compound, space group, case, method, remark, result, experiment
AgMnTe₂, Cm, -, PBEsol, -, atomic volume 24.9 Å³/atom, -
Pd₄Cd₅, C2/m, -, PET-MAD-S 1.6 (machine-learned potential), -, B0 107 GPa, -
B-Ta2O5, C2/c, +2.25% uniaxial strain along [100], MACE-MPA-0 (machine-learned potential), -, atomic volume 12.5 Å³/atom, unstrained Ta2O5 (Pmmm): volume = 12.73 Å³/atom (diffraction)
SrAgZn, P6̄2m, -, vdW-DF2, doubtful: it relaxed to a cell whose proportions differ from the given one's by over 8%, N(E) within ~0.2 eV of EF 0.624 states/eV per atom, -
Sc₂CoSnGe, C2/m, -, r2SCAN+rVV10, -, N(E) within ~0.2 eV of EF 0.530 states/eV per atom, -
C4H9NO2Se, P-1, -, r2SCAN+D3(BJ), doubtful, electron effective mass 2.08 m0, -
Yb2Eu2Bi2O, I4/mmm, +1.5% biaxial strain in the (001) plane, PBEsol, "doubtful: the average over energy may be far from the value at the Fermi level itself, and can even change the other way", N(E) within ~0.2 eV of EF 1.072 states/eV per atom, -
MnPt₃Ni₄, P4/mmm, (001) plane strained biaxially by -1%, LDA, not the ground state, magnetization M 0.29 μ_B/atom, -